| Formula | Space group | System | Theory | Remark | Result | measured |
|---|---|---|---|---|---|---|
| PbSnO3 (lead metastannate) | Amm2, no. 38 | +1.5% biaxial strain in the (010) plane | PET-MAD-S 1.6 (machine-learned potential) | - | lowest optical-branch frequency at the BZ center (negative for an imaginary mode) -66.29 cm^-1 | - |
| Ti2P | P-62m | - | DFT (PBEsol) | - | DOS within ~0.2 eV of EF 0.849 states/eV per atom | - |
| Ni2PCl | P-4m2 | -0.8% biaxial strain in the (110) plane | DFT (PBE) | - | strain energy per atom 0.672 meV/atom; average in-plane stress (tensile positive) -0.819 GPa | - |
| MgHg4S5 | I-4 | +3% uniaxial strain along [110], other dimensions held | RPBE+D3 | - | calculated min. direct gap 0.277 eV | - |
| Co21In2Ge6 | Fm-3m, no. 225 | - | DFT (PBE) | - | max. atomic spin moment ms 1.850 Bohr magnetons | - |
| AgGaSeTe | Cc, no. 9 | +1.2% biaxial strain in the (001) plane | DFT (PBEsol) | - | mean atomic volume 27.1 Å³ per atom | - |
| SnPbSSe | - | sheet, -0.75% biaxial strain in its plane | HSE06@PBE | - | calculated min. direct gap 1.781 eV | - |
| VTiSi4 | Amm2 | - | DFT (PBEsol) | - | density 4.365 g/cc; mean nearest-neighbor separation 2.472 angstrom; lattice constant a 3.557 angstrom; cell parameter along the b axis 3.463 angstrom; lattice constant c 13.04 angstrom; ⟨d⟩ from the V site to its 10 NNs 2.590 angstrom | - |
| Na2CoGaO4 | P-3m1 | at 15 GPa | DFT (PBE) | - | calculated min. direct gap 1.274 eV | - |
| vacancy-ordered double perovskite cesium hexaiodoplatinate(IV) | - | - | MACE-MPA-0 (machine-learned potential) | - | bulk modulus K 9 GPa | - |
| MoSi7C8 | R3m, no. 160 | - | BLYP | - | DOS within ~0.4 eV of EF 0.142 states/eV per atom | - |
| Pb2B2O5 | P-1 | - | DFT (PBE) | doubtful | hole effective mass mh* harmonically averaged over directions 2.388 m_0 | - |
| AuTe2Cl | Cmcm, no. 63 | at 1 GPa | DFT (PBE) | - | mean atomic volume 27.4 Å³ per atom | AuTe2Cl (Cmcm) at ambient pressure: volume = 26.16 Å³/atom (diffraction) |
| Ga2AlN3 | Cm, no. 8 | -0.75% biaxial strain in the (001) plane | PBEsol+D3 | - | calculated bandgap 2.51 eV | Ga2AlN3 (alloy, P63mc): band gap = 4.09 eV (film, photoluminescence peak) |
| ZnHgTe2 | R3m | +1% biaxial strain in the (0001) plane | DFT (PBE) | - | lattice strain Δd/d0 of the (0001) planes -0.657 % | - |
| Zr2TaCo3 | Cm | - | EAM (force field) | doubtful: it relaxed to a cell whose proportions differ from the given one's by over 8% | Voigt–Reuss–Hill shear modulus 28.72 GPa; Hill Young's modulus EH 80.48 GPa; polycrystalline Poisson's ratio ν (Hill average) 0.401; longitudinal wave speed cL in a polycrystal 4.264 km/s; polycrystalline transverse sound velocity 1.732 km/s; θD from elastic constants 233.6 K | - |
| tetragonal perovskite lead(II) titanate | - | +2.4% uniaxial strain along [110] | DFT (PBEsol) | - | lowest optical-branch frequency at the BZ center (negative for an imaginary mode) 61.22 cm^-1; mean high-frequency relative permittivity 7.440; zero-frequency electronic refractive index (directional average) 2.728 | unstrained PbTiO3 (P4mm): electronic permittivity = 6.25; unstrained PbTiO3 (tetragonal, P4mm): refractive index = 2.75 (at 589 nm) |
| CsBa2PBr2 | P-6m2, no. 187 | - | DFT-LDA | without LO-TO splitting | highest Γ-point phonon frequency 240 cm^-1 | - |
| Li2PtZn | P4/mmm | - | SevenNet-l3i5 (machine-learned potential) | - | formation energy from the elements -0.40 eV atom⁻¹ | - |
| InAlPSb | Pmm2, no. 25 | - | r2SCAN meta-GGA | - | calculated min. direct gap 0.520 eV | - |
| Sc4GeO8 | C2/m, no. 12 | - | DFT (PBE) | - | d_avg (Sc site to first-shell neighbours) 2.107 angstrom | - |
| MgZnSi2N4 | P21, no. 4 | +1.6% uniaxial strain along [100] | DFT (PBEsol) | - | lattice constant a 5.337 angstrom; cell parameter along the b axis 5.012 angstrom; lattice constant c 6.309 angstrom; density 3.973 g/cc; mean nearest-neighbor separation 1.824 angstrom; minimum first-shell coordination distance d_min of Mg 2.056 angstrom | - |
| Mo2S3Se | P3m1 | - | rev-vdW-DF2 | - | calculated bandgap 0.77 eV | Mo2S3Se (alloy, P63/mmc): optical gap = 1.79 eV (1 layer, photoluminescence) |
| body-centered cubic elemental potassium | - | - | PET-OMat-S (machine-learned potential) | - | bulk modulus K 4 GPa | bulk modulus = 3.1 GPa (bcc, 298 K) |